Calculated properties

r2SCAN+U+rVV10 gives trigonal Mg₂MnF₆ (P-31m, no. 162) (remark: without scattering by spins) a lattice thermal conductivity along a at 300 K by the Boltzmann equation in r2SCAN+U of 9.24 W/(m K), a lattice thermal conductivity along b at 300 K by the Boltzmann equation in r2SCAN+U of 9.24 W/(m K), a lattice thermal conductivity along c at 300 K by the Boltzmann equation in r2SCAN+U of 7.31 W/(m K), a mean lattice thermal conductivity with one isotope of each element at 300 K by the Boltzmann equation in r2SCAN+U of 8.63 W/(m K) and a lattice thermal conductivity in its best direction at 300 K by the Boltzmann equation in r2SCAN+U of 9.24 W/(m K).
r2SCAN+U predicts that orthorhombic MnSeO₃ (Pnma, no. 62) (remark: without scattering by spins) has a lattice thermal conductivity along a at 300 K by the Boltzmann equation in r2SCAN+U of 3.46 W/(m K), a lattice thermal conductivity along b at 300 K by the Boltzmann equation in r2SCAN+U of 3.67 W/(m K), a lattice thermal conductivity along c at 300 K by the Boltzmann equation in r2SCAN+U of 3.58 W/(m K), a lattice thermal conductivity in its best direction at 300 K by the Boltzmann equation in r2SCAN+U of 3.67 W/(m K) and a mean lattice thermal conductivity with one isotope of each element at 300 K by the Boltzmann equation in r2SCAN+U of 3.60 W/(m K).
r2SCAN+U predicts that triclinic InMoO₃ (P-1, no. 2) (remark: without scattering by spins) has a lattice thermal conductivity along a at 300 K by the Boltzmann equation in r2SCAN+U of 4.44 W/(m K), a lattice thermal conductivity along b at 300 K by the Boltzmann equation in r2SCAN+U of 3.55 W/(m K), a lattice thermal conductivity along c at 300 K by the Boltzmann equation in r2SCAN+U of 4.13 W/(m K), a lattice thermal conductivity in its best direction at 300 K by the Boltzmann equation in r2SCAN+U of 5.84 W/(m K) and a mean lattice thermal conductivity with one isotope of each element at 300 K by the Boltzmann equation in r2SCAN+U of 4.43 W/(m K).
r2SCAN+U gives monoclinic Li₂NiMnTi₂O₈ (C2/m, no. 12) (remark: without scattering by spins) a lattice thermal conductivity along a at 300 K by the Boltzmann equation in r2SCAN+U of 6.67 W/(m K), a lattice thermal conductivity along b at 300 K by the Boltzmann equation in r2SCAN+U of 10.47 W/(m K), a lattice thermal conductivity along c at 300 K by the Boltzmann equation in r2SCAN+U of 7.01 W/(m K), a lattice thermal conductivity in its best direction at 300 K by the Boltzmann equation in r2SCAN+U of 10.47 W/(m K) and a mean lattice thermal conductivity with one isotope of each element at 300 K by the Boltzmann equation in r2SCAN+U of 7.89 W/(m K).
r2SCAN+U gives calcite-type VBO₃ (R-3c, no. 167) (remark: without scattering by spins) a lattice thermal conductivity along a at 300 K by the Boltzmann equation in r2SCAN+U of 32.57 W/(m K), a lattice thermal conductivity along b at 300 K by the Boltzmann equation in r2SCAN+U of 32.57 W/(m K), a lattice thermal conductivity along c at 300 K by the Boltzmann equation in r2SCAN+U of 31.18 W/(m K), a lattice thermal conductivity in its best direction at 300 K by the Boltzmann equation in r2SCAN+U of 32.57 W/(m K) and a mean lattice thermal conductivity with one isotope of each element at 300 K by the Boltzmann equation in r2SCAN+U of 32.39 W/(m K).
r2SCAN+U predicts that monoclinic CsCrV₂O₇ (P2/c, no. 13) (remark: without scattering by spins) has a lattice thermal conductivity along a at 300 K by the Boltzmann equation in r2SCAN+U of 1.50 W/(m K), a lattice thermal conductivity along b at 300 K by the Boltzmann equation in r2SCAN+U of 4.17 W/(m K), a lattice thermal conductivity along c at 300 K by the Boltzmann equation in r2SCAN+U of 5.46 W/(m K), a lattice thermal conductivity in its best direction at 300 K by the Boltzmann equation in r2SCAN+U of 5.46 W/(m K) and a mean lattice thermal conductivity with one isotope of each element at 300 K by the Boltzmann equation in r2SCAN+U of 3.67 W/(m K).
r2SCAN+U gives Mg6ZnMnO8 (P4/mmm) (remark: without scattering by spins) a lattice thermal conductivity along a at 300 K by the Boltzmann equation in r2SCAN+U of 20.82 W/(m K), a lattice thermal conductivity along b at 300 K by the Boltzmann equation in r2SCAN+U of 20.82 W/(m K), a lattice thermal conductivity along c at 300 K by the Boltzmann equation in r2SCAN+U of 21.29 W/(m K), a lattice thermal conductivity in its best direction at 300 K by the Boltzmann equation in r2SCAN+U of 21.29 W/(m K) and a mean lattice thermal conductivity with one isotope of each element at 300 K by the Boltzmann equation in r2SCAN+U of 21.63 W/(m K).
r2SCAN+U predicts that fingerite (Cu₁₁V₆O₂₆) (remark: without scattering by spins) has a lattice thermal conductivity along a at 300 K by the Boltzmann equation in r2SCAN+U of 2.08 W/(m K), a lattice thermal conductivity along b at 300 K by the Boltzmann equation in r2SCAN+U of 1.62 W/(m K), a lattice thermal conductivity along c at 300 K by the Boltzmann equation in r2SCAN+U of 2.63 W/(m K), a lattice thermal conductivity in its best direction at 300 K by the Boltzmann equation in r2SCAN+U of 2.71 W/(m K) and a mean lattice thermal conductivity with one isotope of each element at 300 K by the Boltzmann equation in r2SCAN+U of 2.07 W/(m K).
r2SCAN+U predicts that orthorhombic ScMoO₄ (Pbcn, no. 60) (remark: without scattering by spins) has a lattice thermal conductivity along a at 300 K by the Boltzmann equation in r2SCAN+U of 6.19 W/(m K), a lattice thermal conductivity along b at 300 K by the Boltzmann equation in r2SCAN+U of 7.03 W/(m K), a lattice thermal conductivity along c at 300 K by the Boltzmann equation in r2SCAN+U of 6.30 W/(m K), a lattice thermal conductivity in its best direction at 300 K by the Boltzmann equation in r2SCAN+U of 7.03 W/(m K) and a mean lattice thermal conductivity with one isotope of each element at 300 K by the Boltzmann equation in r2SCAN+U of 6.58 W/(m K).
r2SCAN+U gives Y3MoO6 (R-3) (remark: without scattering by spins) a lattice thermal conductivity along a at 300 K by the Boltzmann equation in r2SCAN+U of 16.37 W/(m K), a lattice thermal conductivity along b at 300 K by the Boltzmann equation in r2SCAN+U of 16.37 W/(m K), a lattice thermal conductivity along c at 300 K by the Boltzmann equation in r2SCAN+U of 13.84 W/(m K), a lattice thermal conductivity in its best direction at 300 K by the Boltzmann equation in r2SCAN+U of 16.37 W/(m K) and a mean lattice thermal conductivity with one isotope of each element at 300 K by the Boltzmann equation in r2SCAN+U of 15.63 W/(m K).
Measurements on CuFeO2 (R-3m) find a thermal conductivity of 6 W/(m K) (304 K) and a thermal conductivity of 8.6 W/(m K) (301 K). r2SCAN+U predicts that delafossite CuFeO₂ (R-3m, no. 166) (remark: without scattering by spins) has a lattice thermal conductivity along a at 300 K by the Boltzmann equation in r2SCAN+U of 16.97 W/(m K), a lattice thermal conductivity along b at 300 K by the Boltzmann equation in r2SCAN+U of 16.97 W/(m K), a lattice thermal conductivity along c at 300 K by the Boltzmann equation in r2SCAN+U of 32.63 W/(m K), a lattice thermal conductivity in its best direction at 300 K by the Boltzmann equation in r2SCAN+U of 32.63 W/(m K) and a mean lattice thermal conductivity with one isotope of each element at 300 K by the Boltzmann equation in r2SCAN+U of 22.52 W/(m K).
r2SCAN+U predicts that CrSbO4 (Cmmm) (remark: without scattering by spins) has a lattice thermal conductivity along a at 300 K by the Boltzmann equation in r2SCAN+U of 45.75 W/(m K), a lattice thermal conductivity along b at 300 K by the Boltzmann equation in r2SCAN+U of 34.80 W/(m K), a lattice thermal conductivity along c at 300 K by the Boltzmann equation in r2SCAN+U of 75.59 W/(m K), a lattice thermal conductivity in its best direction at 300 K by the Boltzmann equation in r2SCAN+U of 75.59 W/(m K) and a mean lattice thermal conductivity with one isotope of each element at 300 K by the Boltzmann equation in r2SCAN+U of 52.81 W/(m K).
r2SCAN+U gives orthorhombic InMoO₄ (Cmmm, no. 65) (remark: without scattering by spins) a lattice thermal conductivity along a at 300 K by the Boltzmann equation in r2SCAN+U of 13.84 W/(m K), a lattice thermal conductivity along b at 300 K by the Boltzmann equation in r2SCAN+U of 9.74 W/(m K), a lattice thermal conductivity along c at 300 K by the Boltzmann equation in r2SCAN+U of 26.39 W/(m K), a lattice thermal conductivity in its best direction at 300 K by the Boltzmann equation in r2SCAN+U of 26.39 W/(m K) and a mean lattice thermal conductivity with one isotope of each element at 300 K by the Boltzmann equation in r2SCAN+U of 16.82 W/(m K).
r2SCAN+U predicts that BaAu2O4 (I41/a) has a lattice thermal conductivity along a at 300 K by the Boltzmann equation in r2SCAN+U of 10.74 W/(m K), a lattice thermal conductivity along b at 300 K by the Boltzmann equation in r2SCAN+U of 10.74 W/(m K), a lattice thermal conductivity along c at 300 K by the Boltzmann equation in r2SCAN+U of 13.17 W/(m K), a lattice thermal conductivity in its best direction at 300 K by the Boltzmann equation in r2SCAN+U of 13.17 W/(m K), a free path beyond which half of the heat is carried at 300 K by the Boltzmann equation in r2SCAN+U of 82.6 nm and a mean lattice thermal conductivity with one isotope of each element at 300 K by the Boltzmann equation in r2SCAN+U of 11.58 W/(m K).
r2SCAN+U gives trigonal Ni₁₅Ti₄O₂₄ (P-3m1, no. 164) (remark: without scattering by spins) a lattice thermal conductivity along a at 300 K by the Boltzmann equation in r2SCAN+U of 15.81 W/(m K), a lattice thermal conductivity along b at 300 K by the Boltzmann equation in r2SCAN+U of 15.81 W/(m K), a lattice thermal conductivity along c at 300 K by the Boltzmann equation in r2SCAN+U of 14.75 W/(m K), a lattice thermal conductivity in its best direction at 300 K by the Boltzmann equation in r2SCAN+U of 15.81 W/(m K) and a mean lattice thermal conductivity with one isotope of each element at 300 K by the Boltzmann equation in r2SCAN+U of 15.83 W/(m K).
r2SCAN+U gives Ba4Mn3O10 (Cmce) (remark: without scattering by spins) a lattice thermal conductivity along a at 300 K by the Boltzmann equation in r2SCAN+U of 3.82 W/(m K), a lattice thermal conductivity along b at 300 K by the Boltzmann equation in r2SCAN+U of 2.27 W/(m K), a lattice thermal conductivity along c at 300 K by the Boltzmann equation in r2SCAN+U of 2.91 W/(m K), a lattice thermal conductivity in its best direction at 300 K by the Boltzmann equation in r2SCAN+U of 3.82 W/(m K) and a mean lattice thermal conductivity with one isotope of each element at 300 K by the Boltzmann equation in r2SCAN+U of 3.01 W/(m K).
r2SCAN+U gives monoclinic SrCu₂(SeO₃)₂Cl₂ (P2₁, no. 4) (remark: without scattering by spins) a lattice thermal conductivity along a at 300 K by the Boltzmann equation in r2SCAN+U of 1.51 W/(m K), a lattice thermal conductivity along b at 300 K by the Boltzmann equation in r2SCAN+U of 1.37 W/(m K), a lattice thermal conductivity along c at 300 K by the Boltzmann equation in r2SCAN+U of 1.47 W/(m K), a lattice thermal conductivity in its best direction at 300 K by the Boltzmann equation in r2SCAN+U of 1.52 W/(m K) and a mean lattice thermal conductivity with one isotope of each element at 300 K by the Boltzmann equation in r2SCAN+U of 1.45 W/(m K).
r2SCAN+U gives Al2MoO6 (P42/mnm) a lattice thermal conductivity along a at 300 K by the Boltzmann equation in r2SCAN+U of 13.43 W/(m K), a lattice thermal conductivity along b at 300 K by the Boltzmann equation in r2SCAN+U of 13.43 W/(m K), a lattice thermal conductivity along c at 300 K by the Boltzmann equation in r2SCAN+U of 11.45 W/(m K), a lattice thermal conductivity in its best direction at 300 K by the Boltzmann equation in r2SCAN+U of 13.43 W/(m K), a free path beyond which half of the heat is carried at 300 K by the Boltzmann equation in r2SCAN+U of 36.5 nm and a mean lattice thermal conductivity with one isotope of each element at 300 K by the Boltzmann equation in r2SCAN+U of 13.05 W/(m K).
r2SCAN+U predicts that monoclinic Gd₂MoO₆ (remark: without scattering by spins) has a lattice thermal conductivity along a at 300 K by the Boltzmann equation in r2SCAN+U of 2.49 W/(m K), a lattice thermal conductivity along b at 300 K by the Boltzmann equation in r2SCAN+U of 2.32 W/(m K), a lattice thermal conductivity along c at 300 K by the Boltzmann equation in r2SCAN+U of 3.25 W/(m K), a lattice thermal conductivity in its best direction at 300 K by the Boltzmann equation in r2SCAN+U of 3.31 W/(m K) and a mean lattice thermal conductivity with one isotope of each element at 300 K by the Boltzmann equation in r2SCAN+U of 2.72 W/(m K).
r2SCAN+U predicts that monoclinic TiGe₂O₆ (C2/c, no. 15) has a lattice thermal conductivity along a at 300 K by the Boltzmann equation in r2SCAN+U of 2.46 W/(m K), a lattice thermal conductivity along b at 300 K by the Boltzmann equation in r2SCAN+U of 2.53 W/(m K), a lattice thermal conductivity along c at 300 K by the Boltzmann equation in r2SCAN+U of 4.45 W/(m K), a lattice thermal conductivity in its best direction at 300 K by the Boltzmann equation in r2SCAN+U of 4.45 W/(m K), a free path beyond which half of the heat is carried at 300 K by the Boltzmann equation in r2SCAN+U of 5.3 nm and a mean lattice thermal conductivity with one isotope of each element at 300 K by the Boltzmann equation in r2SCAN+U of 3.10 W/(m K).
r2SCAN+U predicts that monoclinic AlWO₄ (C2/m, no. 12) has a lattice thermal conductivity along a at 300 K by the Boltzmann equation in r2SCAN+U of 25.28 W/(m K), a lattice thermal conductivity along b at 300 K by the Boltzmann equation in r2SCAN+U of 44.26 W/(m K), a lattice thermal conductivity along c at 300 K by the Boltzmann equation in r2SCAN+U of 26.72 W/(m K), a lattice thermal conductivity in its best direction at 300 K by the Boltzmann equation in r2SCAN+U of 44.26 W/(m K), a free path beyond which half of the heat is carried at 300 K by the Boltzmann equation in r2SCAN+U of 70.9 nm and a mean lattice thermal conductivity with one isotope of each element at 300 K by the Boltzmann equation in r2SCAN+U of 32.60 W/(m K).
r2SCAN+U gives triclinic Cu₂V₂O₇ (P-1, no. 2) (remark: without scattering by spins) a lattice thermal conductivity along a at 300 K by the Boltzmann equation in r2SCAN+U of 3.25 W/(m K), a lattice thermal conductivity along b at 300 K by the Boltzmann equation in r2SCAN+U of 2.23 W/(m K), a lattice thermal conductivity along c at 300 K by the Boltzmann equation in r2SCAN+U of 2.59 W/(m K), a lattice thermal conductivity in its best direction at 300 K by the Boltzmann equation in r2SCAN+U of 3.74 W/(m K) and a mean lattice thermal conductivity with one isotope of each element at 300 K by the Boltzmann equation in r2SCAN+U of 2.78 W/(m K).
r2SCAN+U predicts that LaBi3Ni4O12 (P1) (remark: without scattering by spins) has a lattice thermal conductivity along a at 300 K by the Boltzmann equation in r2SCAN+U of 2.07 W/(m K), a lattice thermal conductivity along b at 300 K by the Boltzmann equation in r2SCAN+U of 2.02 W/(m K), a lattice thermal conductivity along c at 300 K by the Boltzmann equation in r2SCAN+U of 1.87 W/(m K), a lattice thermal conductivity in its best direction at 300 K by the Boltzmann equation in r2SCAN+U of 2.32 W/(m K) and a mean lattice thermal conductivity with one isotope of each element at 300 K by the Boltzmann equation in r2SCAN+U of 1.99 W/(m K).
r2SCAN+U predicts that Ra2CrNbO6 (P63/mmc) (remark: without scattering by spins) has a lattice thermal conductivity along a at 300 K by the Boltzmann equation in r2SCAN+U of 4.41 W/(m K), a lattice thermal conductivity along b at 300 K by the Boltzmann equation in r2SCAN+U of 4.41 W/(m K), a lattice thermal conductivity along c at 300 K by the Boltzmann equation in r2SCAN+U of 4.73 W/(m K), a lattice thermal conductivity in its best direction at 300 K by the Boltzmann equation in r2SCAN+U of 4.73 W/(m K) and a mean lattice thermal conductivity with one isotope of each element at 300 K by the Boltzmann equation in r2SCAN+U of 4.54 W/(m K).
r2SCAN+U predicts that monoclinic Mn₂FeSbO₆ (P2₁/c, no. 14) (remark: without scattering by spins) has a lattice thermal conductivity along a at 300 K by the Boltzmann equation in r2SCAN+U of 3.08 W/(m K), a lattice thermal conductivity along b at 300 K by the Boltzmann equation in r2SCAN+U of 3.37 W/(m K), a lattice thermal conductivity along c at 300 K by the Boltzmann equation in r2SCAN+U of 3.30 W/(m K), a lattice thermal conductivity in its best direction at 300 K by the Boltzmann equation in r2SCAN+U of 3.37 W/(m K) and a mean lattice thermal conductivity with one isotope of each element at 300 K by the Boltzmann equation in r2SCAN+U of 3.27 W/(m K).
r2SCAN+U gives triclinic SrCaNi(PO₄)₂ (P-1, no. 2) (remark: without scattering by spins) a lattice thermal conductivity along a at 300 K by the Boltzmann equation in r2SCAN+U of 1.90 W/(m K), a lattice thermal conductivity along b at 300 K by the Boltzmann equation in r2SCAN+U of 1.83 W/(m K), a lattice thermal conductivity along c at 300 K by the Boltzmann equation in r2SCAN+U of 1.76 W/(m K), a lattice thermal conductivity in its best direction at 300 K by the Boltzmann equation in r2SCAN+U of 2.23 W/(m K) and a mean lattice thermal conductivity with one isotope of each element at 300 K by the Boltzmann equation in r2SCAN+U of 1.89 W/(m K).
r2SCAN+U predicts that triclinic MnTaO₄ (P-1, no. 2) (remark: without scattering by spins) has a lattice thermal conductivity along a at 300 K by the Boltzmann equation in r2SCAN+U of 8.35 W/(m K), a lattice thermal conductivity along b at 300 K by the Boltzmann equation in r2SCAN+U of 10.13 W/(m K), a lattice thermal conductivity along c at 300 K by the Boltzmann equation in r2SCAN+U of 6.63 W/(m K), a lattice thermal conductivity in its best direction at 300 K by the Boltzmann equation in r2SCAN+U of 11.03 W/(m K) and a mean lattice thermal conductivity with one isotope of each element at 300 K by the Boltzmann equation in r2SCAN+U of 8.50 W/(m K).
r2SCAN+U gives Sr2Mn(CO3)F5 (P21/c) (remark: without scattering by spins) a lattice thermal conductivity along a at 300 K by the Boltzmann equation in r2SCAN+U of 1.03 W/(m K), a lattice thermal conductivity along b at 300 K by the Boltzmann equation in r2SCAN+U of 1.00 W/(m K), a lattice thermal conductivity along c at 300 K by the Boltzmann equation in r2SCAN+U of 1.18 W/(m K), a lattice thermal conductivity in its best direction at 300 K by the Boltzmann equation in r2SCAN+U of 1.21 W/(m K) and a mean lattice thermal conductivity with one isotope of each element at 300 K by the Boltzmann equation in r2SCAN+U of 1.08 W/(m K).
r2SCAN+U gives orthorhombic VO (Pmmn, no. 59) (remark: without scattering by spins) a lattice thermal conductivity along a at 300 K by the Boltzmann equation in r2SCAN+U of 73.56 W/(m K), a lattice thermal conductivity along b at 300 K by the Boltzmann equation in r2SCAN+U of 62.36 W/(m K), a lattice thermal conductivity along c at 300 K by the Boltzmann equation in r2SCAN+U of 55.73 W/(m K), a lattice thermal conductivity in its best direction at 300 K by the Boltzmann equation in r2SCAN+U of 73.56 W/(m K) and a mean lattice thermal conductivity with one isotope of each element at 300 K by the Boltzmann equation in r2SCAN+U of 63.93 W/(m K).
Experiment gives Cr2O3 (R-3c) a thermal conductivity of 7.5 W/(m K) (ceramic) and a thermal conductivity of 0.04 W/(cm K) (solid near melting point). r2SCAN+U gives rhombohedral Cr₂O₃ (R-3c, no. 167) (remark: without scattering by spins) a lattice thermal conductivity along a at 300 K by the Boltzmann equation in r2SCAN+U of 53.78 W/(m K), a lattice thermal conductivity along b at 300 K by the Boltzmann equation in r2SCAN+U of 53.78 W/(m K), a lattice thermal conductivity along c at 300 K by the Boltzmann equation in r2SCAN+U of 67.02 W/(m K), a lattice thermal conductivity in its best direction at 300 K by the Boltzmann equation in r2SCAN+U of 67.02 W/(m K) and a mean lattice thermal conductivity with one isotope of each element at 300 K by the Boltzmann equation in r2SCAN+U of 59.09 W/(m K).
r2SCAN+U predicts that monoclinic BaW₂O₆ (C2/m, no. 12) (remark: without scattering by spins) has a lattice thermal conductivity along a at 300 K by the Boltzmann equation in r2SCAN+U of 4.00 W/(m K), a lattice thermal conductivity along b at 300 K by the Boltzmann equation in r2SCAN+U of 4.37 W/(m K), a lattice thermal conductivity along c at 300 K by the Boltzmann equation in r2SCAN+U of 2.21 W/(m K), a lattice thermal conductivity in its best direction at 300 K by the Boltzmann equation in r2SCAN+U of 4.37 W/(m K) and a mean lattice thermal conductivity with one isotope of each element at 300 K by the Boltzmann equation in r2SCAN+U of 3.55 W/(m K).
Experimentally, Fe2O3 (haematite, R-3c) has a thermal conductivity of 12.1 W/(m K) (single crystal, along c, 298 K). Experimentally, Fe2O3 (hematite, R-3c) has a thermal conductivity of 14.7 W/(m K) (in the basal plane, 298 K). r2SCAN+U gives bixbyite-type Fe₂O₃ (remark: without scattering by spins) a lattice thermal conductivity along a at 300 K by the Boltzmann equation in r2SCAN+U of 10.28 W/(m K), a lattice thermal conductivity along b at 300 K by the Boltzmann equation in r2SCAN+U of 10.28 W/(m K), a lattice thermal conductivity along c at 300 K by the Boltzmann equation in r2SCAN+U of 10.28 W/(m K), a lattice thermal conductivity in its best direction at 300 K by the Boltzmann equation in r2SCAN+U of 10.28 W/(m K) and a mean lattice thermal conductivity with one isotope of each element at 300 K by the Boltzmann equation in r2SCAN+U of 10.35 W/(m K).